Computed values

hybrid DFT (HSE06) predicts that Na₂GeBr₄ in Cmmm, No. 65 has a computed min. direct gap of 3.892 eV.
hybrid DFT (HSE06) predicts that AlCuSTe in Cc, No. 9 (+3% (001) biaxial strain) has a computed min. direct gap of 2.368 eV.
AM05 gives antifluorite dilithium oxide (+0.8% (110) biaxial strain) a computed min. direct gap of 5.205 eV.
vdW-DF3-opt2 gives KAgH₂ in R3m, No. 160 a computed min. direct gap of 1.482 eV.
rev-vdW-DF2 predicts that Cd₃MgS₄ in P-43m, No. 215 (-2.4% (001) biaxial strain) has a computed min. direct gap of 1.474 eV.
hybrid DFT (HSE06) predicts that MoN₂ (molybdenum dinitride) in P6₃/mmc, No. 194 ([1-100] axis strained uniaxially by +2.4%) has a computed min. direct gap of 1.489 eV.
Measurements on InBr (Cmcm) find a smallest direct gap of 2.33 eV (2 K, polarised reflection). MS2 predicts that InBr (indium monobromide) in Cmcm, No. 63 has a computed min. direct gap of 1.549 eV.
DFT-LDA predicts that AlGa₂NP₂ in I-4m2, No. 119 ([001] axis strained by +3%, remaining dimensions unchanged) has a computed min. direct gap of 0.405 eV.